DFT results

PBEsol run on rock-salt gallium monophosphide in Fm-3m, cubic finished: atomic volume = 16 Å^3/atom; vs lab value: GaP (F-43m): volume = 20.24 Å³/atom (diffraction)
PBEsol run on Fe2CoPt5Ni4 in P1 finished: atomic volume = 13 Å^3/atom
HSE06 run on orthorhombic magnesium orthogermanate in Fddd, orthorhombic finished: atomic volume = 11 Å^3/atom; vs lab value: Mg2GeO4 (Fd-3m): volume = 10.01 Å³/atom (diffraction)
r²SCAN run on tetragonal Ag2Au2GeSb3 in P4/mmm, tetragonal finished: atomic volume = 23 Å^3/atom